γ-dimagnesium silicate was studied in HSE06@PBE, where its calculated smallest direct gap equals 7.065 eV. Experiment gives Mg2SiO4 (forsterite, Pnma) an optical gap of 7.5 eV (single crystal, onset of absorption, possibly excitonic, band gap may be higher, optical transmission). layered lithium cobalt dioxide [R-3m] (-0.5% biaxial strain in the (11-20) plane) was studied in BLYP, where its lowest optical phonon at the zone centre (negative if imaginary) equals 201.6 cm⁻¹. Within SevenNet-0 (machine-learned potential), Ag4TiSe2S2 [P-421m] is found to have a formation energy of -0.46 eV per atom. Within BLYP, As2 In3 P1 [C222] is found to have a calculated band gap of 0.00 eV. In the lab, As2 In3 P1 (alloy, F-43m) shows a band gap of 0.7 eV (0 K, transmission edge and photoluminescence). YGaSn [P-62m] was studied in PBEsol, where its formation energy equals -0.60 eV per atom. BaSrZrPbO6 [Pmm2] was studied in SevenNet-0 (machine-learned potential), where its lowest optical phonon at the zone centre (negative if imaginary) equals -99.06 cm⁻¹. Within PBEsol, Hf1 O6 Pb1 Sr2 [Fm-3m] is found to have a calculated band gap of 2.60 eV. Within PBE+D3, Cu2O [Pn-3m] (remark: without LO-TO splitting) is found to have a highest zone-center phonon frequency of 644 cm⁻¹. As measured, it has a highest zone-centre phonon of 605 cm⁻¹ (cuprite, single crystal, infrared reflectance with Kramers-Kronig transformation). RbSnBr3 (rubidium tin tribromide) [Pm-3m] (+0.5% biaxial strain in the (111) plane) was studied in PBE, where its volume equals 40.8 Å³ per atom. Co1 Mn2 Ni1 [Pmmm] (+2% biaxial strain in the (001) plane) was studied in PBEsol (remark: doubtful), where its longest distance from Mn to its first shell of neighbours equals 2.513 Å. InBNSb [R3m] (-1.5% uniaxial strain along [11-20]) was studied in PBEsol, where its volume equals 16.9 Å³ per atom. As1 Au3 S3 [R3c] was studied in LDA, where its volume equals 19.4 Å³ per atom. Within SCAN, Ge2 Sb1 Ta1 [R3m] is found to have a calculated band gap of 0.00 eV. Within revPBE, Nb3Al [Pm-3n] (on the lattice of Nb3Pb) is found to have a calculated band gap of 0.00 eV. In experiments on unstrained Nb3Al (Pm-3n), the band gap is 0 eV (a metal, no gap). Ge1 Ni1 Pd1 Si1 [Pmn21] (+1.5% biaxial strain in the (001) plane) was studied in PBE, where its lattice constant a equals 3.528 Å, its lattice constant b equals 5.619 Å, its lattice constant c equals 5.926 Å, its density equals 7.515 g/cm³, its mean distance to the nearest neighbour equals 2.399 Å and its shortest distance from Pd to its first shell of neighbours equals 2.357 Å. Within r2SCAN, Au2 Ga1 Gd2 Sb1 [P-6m2] is found to have a net magnetic moment of 2.40 μB per atom. Within optB88-vdW, Nb1 S2 Se2 W1 [P3m1] (+3% biaxial strain in the (0001) plane) is found to have a calculated band gap of 0.00 eV. Ta2O5 (ditantalum pentoxide) [Pbam] was studied in HSE06@PBE, where its calculated band gap equals 4.86 eV. When Ta2O5 (phase not stated) is measured, the band gap is 4.2 eV (300 K). Within PBEsol, Mg1 Pb2 Se2 Te1 [P-3m1] (+1.6% uniaxial strain along [0001]) (remark: without LO-TO splitting) is found to have a highest zone-center phonon frequency of 212 cm⁻¹. Hf1 Si4 V1 [Amm2] was studied in PBE, where its longest distance from Si to its first shell of neighbours equals 2.987 Å. Ga1 In1 O3 [R3c] was studied in PBEsol, where its volume equals 11.1 Å³ per atom. When Ga1 In1 O3 (P63/mmc) is measured, the volume is 11.42 Å³/atom (diffraction). ordered Sn0.25Si0.75C [P-43m] was studied in MACE-MPA-0 (machine-learned potential), where its bulk modulus equals 175 GPa. Within HSE06@PBE, Hf1 S1 Se1 [P3m1] (-1.5% uniaxial strain along [1-100]) is found to have a calculated smallest direct gap of 2.362 eV. Within rev-vdW-DF2, Ge4SSe3 [Pm] (-2.4% biaxial strain in the (001) plane) is found to have an energy relative to the unstrained cell of 9.017 meV/atom and a mean in-plane stress, positive in tension of -2.707 GPa. Within r2SCAN, ordered Si0.25Ge0.75O2 [C2] (-2% uniaxial strain along [010]) is found to have a hole mass (harmonic mean over directions) of 2.651 m_e, an energy relative to the unstrained cell of 0.933 meV/atom and a uniaxial stress, positive in tension of -0.748 GPa. ZrTe2 (zirconium(IV) telluride) [P-3m1] was studied in r2SCAN+rVV10, where its elastic constant C13 equals 10.59 GPa, its elastic constant C33 equals 36.45 GPa, its elastic constant C44 equals 15.06 GPa and its Poisson's ratio (Hill average) equals 0.200. Within Stillinger-Weber (force field), ordered ZnSe0.5Te0.5 [P3m1] (-0.75% biaxial strain in the (11-20) plane) is found to have a volume of 25.4 Å³ per atom. A freestanding sheet of MgI2 (magnesium diiodide) (+1.6% uniaxial strain in its plane, at right angles to a shortest lattice vector, other dimensions held) was studied in vdW-DF-cx (remark: without LO-TO splitting), where its highest zone-center phonon frequency equals 301 cm⁻¹. Hf1 Se8 V1 Zr2 [R3m] (at 4 GPa) was studied in optB86b-vdW (remark: doubtful: the average over energy may be far from the value at the Fermi level itself, and can even change the other way), where its density of states within about 0.4 eV of the Fermi level equals 0.425 states/eV per atom. LiCuBi2S6 [R3] was studied in MACE-MPA-0 (machine-learned potential), where its bulk modulus equals 57 GPa. Within revTPSS, NiMgZn2 [P4/mmm] is found to have a density of states within about 0.2 eV of the Fermi level of 0.405 states/eV per atom. Within PBE+D3(BJ), ordered MoS1.5Te0.5 [Imm2] (at 2 GPa) is found to have a lattice constant a of 3.209 Å, a lattice constant b of 25.02 Å, a lattice constant c of 5.517 Å, a density of 6.232 g/cm³, a mean distance to the nearest neighbour of 2.443 Å and a shortest distance from Te to its first shell of neighbours of 2.680 Å.